Computed values

According to GGA-PBE, ordered Al$_{0.25}$Ga$_{0.75}$Sb [P$\bar{4}$3m] (-1.2% biaxial strain in the (110) plane) has a density of 5.081 g/cm³, a mean distance to the nearest neighbour of 2.670 Å, a shortest distance from Sb to its first shell of neighbours of 2.669 Å, a longest distance from Sb to its first shell of neighbours of 2.687 Å and a strain normal to the (110) plane of 0.729 %.

According to optB88-vdW, ordered TiSi$_{0.75}$Ge$_{0.25}$ [P2/m] (-1.2% biaxial strain in the (001) plane) has a calculated band gap of 0.00 eV.

According to revPBE, NbP [I41md] (+1% biaxial strain in the (001) plane) (remark: without LO-TO splitting) has a highest zone-center phonon frequency of 377 cm⁻¹. Measurements on unstrained NbP (I41md) find a highest zone-centre phonon of 391 cm⁻¹ (single crystal, Raman at room temperature).

At the r2SCAN+rVV10 level, TaPtSe4 [P2/m] (at 3 GPa) shows a volume of 21.4 Å³ per atom.

According to r²SCAN, CGe$_{3}$Si$_{2}$Ta$_{2}$ [Cmm2] (at 8 GPa) has a density of states within about 0.4 eV of the Fermi level of 0.370 states/eV per atom.

According to HSE06@PBE, an isolated sheet of O$_{4}$Sn$_{3}$Zn (+4.5% biaxial strain in its plane) (remark: doubtful) has an ionization potential of 5.81 eV.

At the Stillinger-Weber (force field) level, CdS$_{3}$Se$_{3}$Zn$_{5}$ [Cm] (-0.5% biaxial strain in the (001) plane) shows a volume of 22.1 Å³ per atom.

According to GGA-PBEsol, CNTi$_{2}$ [Pmmn] (+0.8% uniaxial strain along [010]) has a density of states within about 0.2 eV of the Fermi level of 0.289 states/eV per atom, an energy relative to the unstrained cell of 0.997 meV/atom and a uniaxial stress, positive in tension of 4.316 GPa.

According to GGA-PBEsol, Pb$_{2}$ZrTiO$_{6}$ (lead zirconate titanate 50/50) [Pmm2] (-0.5% biaxial strain in the (100) plane) has a volume of 13.5 Å³ per atom.

According to SevenNet-l3i5 (machine-learned potential), HfSi2C3 [P3m1] has a formation energy of 0.18 eV per atom.

At the GGA-PBEsol level, NaAu (sodium auride) [Fd$\bar{3}$m] (on the lattice of NaIn) (remark: without LO-TO splitting) shows a highest zone-center phonon frequency of 192 cm⁻¹.

At the r²SCAN level, BaO$_{6}$Ti$_{3}$ [P4/mmm] shows a density of states within about 0.2 eV of the Fermi level of 0.267 states/eV per atom, a spin polarisation near the Fermi level of 56.78 % and a largest spin moment on one atom of 1.646 μB.

According to r2SCAN+D3(BJ), AsGa$_{2}$InN$_{2}$ [P3m1] (at 6 GPa) has a density of states within about 0.2 eV of the Fermi level of 0.144 states/eV per atom.

At the MACE-MPA-0 (machine-learned potential) level, B2 AuZn [Pm-3m] (+3% shear strain between [001] and [110]) (remark: without LO-TO splitting) shows a highest zone-center phonon frequency of 137 cm⁻¹.

According to rev-vdW-DF2, HfReS2Se2 [P3m1] has a density of states within about 0.2 eV of the Fermi level of 0.528 states/eV per atom.

At the GGA-PBE level, C$_{3}$Nb$_{3}$Ta [R3m] (+1.5% biaxial strain in the (0001) plane) shows a strain normal to the (0001) plane of -0.971 %.

According to GGA-PBE, NbO$_{2}$ (niobium(IV) oxide) [I4$_{1}$/a] has a calculated band gap of 0.25 eV. As measured, NbO2 (distorted rutile, body-centred tetragonal, I41/a) has a band gap of 0.85 eV (film, optical absorption).

According to GGA-PBEsol, ordered Hf$_{0.5}$Ti$_{0.5}$N [P$\bar{6}$m2] has a formation energy of -1.79 eV per atom.

At the GGA-PBE level, AuAg [Fd-3m] shows a density of 14.19 g/cm³, a mean distance to the nearest neighbour of 2.933 Å and a lattice constant a of 8.295 Å.

At the GGA-PBEsol level, O$_{8}$SiTi$_{2}$W [Pm] (on the lattice of WHf2SiO8) shows a density of states within about 0.4 eV of the Fermi level of 0.449 states/eV per atom.

At the GGA-PBE level, Fe$_{3}$Si (triiron silicide) [Pm$\bar{3}$m] shows a density of 7.060 g/cm³, a mean distance to the nearest neighbour of 2.534 Å, a lattice constant a of 3.583 Å and a mean distance from the Fe site to its 12 nearest neighbours of 2.534 Å. In the lab, Fe3Si (Fm-3m) shows a density of 7.24 g/cm³ (X-ray).

According to r²SCAN, AlNbO4 [P-4m2] (on the lattice of ScNbO4) (remark: doubtful) has a mean electron effective mass of 0.72 electron masses.

According to GGA-PBE, C$_{2}$Ge$_{2}$PbSi$_{3}$ [P3m1] (at 12 GPa) has a lattice constant a of 3.097 Å, a lattice constant c of 14.44 Å, a density of 6.378 g/cm³, a mean distance to the nearest neighbour of 2.119 Å and a mean distance from the Pb site to its first shell of neighbours of 2.390 Å.

According to MACE-MPA-0 (machine-learned potential), Cl$_{3}$PY$_{2}$ [P4/mmm] has a volume of 27.8 Å³ per atom.